Simulation summary

Task: estimate the r²SCAN result for LaAl2Ge2 (space group P-3m1).
Answer: bulk modulus 73 GPa

Q: What does HSE give for K2Au2P2Se6 (space group C2/m, No. 12)?
A: The calculated E_g (direct) is 1.87 eV.
When it is measured, the band gap is 1.93 eV (powder, 295 K, diffuse reflectance absorption edge).

Task: estimate the r2SCAN+rVV10 result for Cu3CrI4Br2 (space group P1, No. 1).
Answer: density ρ 5.52 g/cc, energy above the convex hull of competing phases 82 meV atom⁻¹ and E_coh per atom 2.90 eV per atom

Q: What does GGA-PBE give for CsCaLaTe3 (space group Cmcm)?
A: The ΔH_f is -1.42 eV per atom.

Task: estimate the r²SCAN result for Re3Ni3IrPt (space group P-6m2).
Answer: ΔH_f -0.03 eV per atom

Q: What does r²SCAN give for CuCrCl4 (space group P4/mmm, No. 123)?
A: The highest magnetic moment on any atom is 2.69 μB, the μ_0M_s is 0.00 T and the energy of the lowest non-ferromagnetic order relative to the ferromagnetic state is -36 meV per magnetic atom.

Task: estimate the r²SCAN result for PaFe2P2 (space group I4/mmm, No. 139).
Answer: density ρ 9.85 g/cc, E_coh per atom 5.30 eV per atom and density of states at the Fermi energy 0.501 per eV per atom

Task: estimate the r²SCAN result for Cu3TaTe4 (space group P-43m).
Answer: density ρ 6.91 g/cc, energy above the convex hull of competing phases -91 meV atom⁻¹ and E_coh per atom 3.92 eV per atom